Within DFT-LDA, CdSc2SnO6 [No. 187] is found to have an atomic volume of 12.7 A^3/atom.
Within vdW-DF-C09, HCrO2 [No. 6] is found to have a total magnetic moment per atom of 0.00 Bohr magnetons per atom.
Experimentally, Pt (Fm-3m) has a volume of 15.08 Å³/atom (diffraction). fcc Pt was studied in r2SCAN meta-GGA, where its atomic volume equals 15.3 A^3/atom.
ZrTaSi4 [No. 22] (ε_[001] = +3%, uniaxial) was studied in GGA-PBEsol, where its atomic volume equals 15.5 A^3/atom.
HfZr2O6 [No. 5] was studied in revPBE, where its formation energy per atom equals -3.16 eV atom⁻¹.
GdZnTl [No. 194] ((0001) in-plane biaxial strain of -0.8%) was studied in PBE+U, where its maximum atom-resolved spin moment equals 7.238 Bohr magnetons.
Pb2ZnSeTe2 [I4mm] was studied in r2SCAN meta-GGA, where its formation energy per atom equals -0.41 eV atom⁻¹.
Within GGA-PBEsol, Zr4AlN3 [P63/mmc] (at 7.5 GPa) is found to have an atomic volume of 13.4 A^3/atom.